DFT results

DFT-LDA gives WHfO₄ (P2₁/c) (+1% uniaxial strain along [010], other dimensions held) a density of states within about 0.4 eV of the Fermi level of 0.558 states/eV per atom, an energy relative to the unstrained cell of 0.986 meV/atom and a uniaxial stress, positive in tension of 3.229 GPa.
PBE0@PBE predicts that Ca₄SiIBr₃ (P4̄3m) has a computed band gap of 1.7 eV.
optB88-vdW predicts that ZrHfSr₂O₆ (Pmm2) (at 9 GPa) (remark: doubtful) has a hole mass (harmonic mean over directions) of 1.214 m_e.
GGA-PBE predicts that Al₇Li (P6̄m2) has a density of states within about 0.2 eV of the Fermi level of 0.377 states/eV per atom.
GFN1-xTB (tight binding) predicts that MoWS₂Se₂ (P3m1) (-1% biaxial strain in the (0001) plane) has a hole mass (harmonic mean over directions) of 0.703 m_e, an energy relative to the unstrained cell of 2.168 meV/atom and a mean in-plane stress, positive in tension of -1.974 GPa.
GGA-PBE gives ordered MoGe₀.₅Si₁.₅ (Aem2) a density of states within about 0.4 eV of the Fermi level of 0.153 states/eV per atom.
GGA-PBE gives TaNbCN (Pmm2) (+1.2% biaxial strain in the (010) plane) a density of states within about 0.2 eV of the Fermi level of 0.569 states/eV per atom, a mean Fermi velocity of 3.548 10⁵ m/s, an energy relative to the unstrained cell of 6.740 meV/atom and a mean in-plane stress, positive in tension of 7.831 GPa.
GGA-PBE gives MoW₂O₉ (Cmmm) (+2% biaxial strain in the (010) plane) (remark: doubtful: the gap is so narrow that the bands may be inverted) a hole mass (harmonic mean over directions) of 1.989 m_e.
r²SCAN0 gives SnMgGe₂O₄ (I4mm) (at 0.5 GPa) a computed band gap of 2.5 eV.
PET-OMAD-S (machine-learned potential) gives Al₆WTi (P4/mmm) an energy of formation of -0.3 eV per atom.
DFT-LDA gives TaSiCSn (Pmm2) (at 20 GPa) a computed band gap of 0.0 eV.
PBE+D3(BJ) predicts that rock-salt indium monoselenide (Fm3̄m) has a density of 6.472 g/cm³, a mean distance to the nearest neighbour of 2.919 Å, a lattice constant a of 5.837 Å and a shortest distance from In to another atom of 2.919 Å. In experiments on InSe (rhombohedral, R3m), the density is 5.59 g/cm³.
GGA-PBE predicts that GdAgS2 (R3m) (-3.6% biaxial strain in the (0001) plane, other dimensions held) has a largest spin moment on one atom of 6.776 μB, an energy relative to the unstrained cell of 28.08 meV/atom and a mean in-plane stress, positive in tension of -4.867 GPa.
HSE06@PBE gives Al₅InP₂As₄ (Pmm2) (-2.4% biaxial strain in the (010) plane) a computed smallest direct gap of 1.638 eV.
SevenNet-l3i5 (machine-learned potential) predicts that NbTaHfC₃ (I4mm) (remark: without LO-TO splitting) has a top optical phonon of 654 cm⁻¹.
SevenNet-0 (machine-learned potential) gives Hg₂AsCl (R3m) an energy of formation of -0.2 eV per atom.
GGA-PBEsol predicts that cubic gallium(III) nitride has a volume of 11 Å³ per atom. Experiment gives GaN (P63mc) a volume of 11.52 Å³/atom (diffraction).
r2SCAN meta-GGA gives Co₆TaGe₆ (P6/mmm) (+2% uniaxial strain along [1-100]) a density of states within about 0.4 eV of the Fermi level of 0.587 states/eV per atom, an energy relative to the unstrained cell of 4.440 meV/atom and a uniaxial stress, positive in tension of 5.567 GPa.
GGA-PBE predicts that tetragonal dimanganese antimonide (+3% uniaxial strain along [001], other dimensions held) has a net moment of 0.0 μB per atom. Measurements on unstrained Mn2Sb (P4/nmm) find a saturation moment per atom of 0.633 μB.
HSEsol gives CsCrP2Se7 (C2) (at 2 GPa) a largest spin moment on one atom of 3.073 μB.
GGA-PBE predicts that Pd₃Mg (Pm3̄m) (on the lattice of MgAg3) has a density of states within about 0.2 eV of the Fermi level of 1.052 states/eV per atom, a Drude plasma energy (mean over directions) of 5.244 eV and a resistivity times mean free path, ρλ (mean over directions) of 9.592 10⁻¹⁶ Ω m².
PBE+D3(BJ) gives orthorhombic silicon disulfide a static permittivity of 5.
MACE-MPA-0 (machine-learned potential) gives TaLi₇O₆ (R3) (+1.5% biaxial strain in the (0001) plane) a volume of 10 Å³ per atom.
GFN1-xTB (tight binding) predicts that Ga₃ScO₆ (Cm) has a volume of 11 Å³ per atom.
SevenNet-l3i5+D3(BJ) (machine-learned potential) predicts that Cd₃Se₂Te (Cmc2₁) (+1% biaxial strain in the (010) plane) has an energy relative to the unstrained cell of 1.277 meV/atom and a mean in-plane stress, positive in tension of 0.667 GPa.
r2SCAN meta-GGA gives Mg₃Al₃InSc₂O₁₂ (Cm) (+1% biaxial strain in the (001) plane) a lattice constant a of 5.696 Å, a lattice constant b of 9.865 Å, a lattice constant c of 8.456 Å, a density of 3.949 g/cm³, a mean distance to the nearest neighbour of 1.932 Å and a shortest distance from O to its first shell of neighbours of 1.835 Å.
GGA-PBE predicts that CuFeHf2O6 (R3) has a lowest optical phonon at the zone centre (negative if imaginary) of 74.12 cm⁻¹.
r²SCAN+D3(BJ) gives In3Ga2P5 (R3m) (-4.5% biaxial strain in the (0001) plane) a hole mass (harmonic mean over directions) of 0.240 m_e.
DFT-LDA gives Tl₂SbBi (P4/mmm) (-2% uniaxial strain along [001]) a volume of 28 Å³ per atom.
rev-vdW-DF2 predicts that Mo₂SSe₂Te (P3m1) (+1.5% biaxial strain in the (0001) plane) has a strain normal to the (0001) plane of -0.684 %.
HSE06+D3(BJ) gives Al₂GaIn₂P₅ (R3m) (+1% biaxial strain in the (10-10) plane) a computed band gap of 1.8 eV.
DFT-LDA predicts that V2MnFe (P4/mmm) has a net moment of 0.1 μB per atom.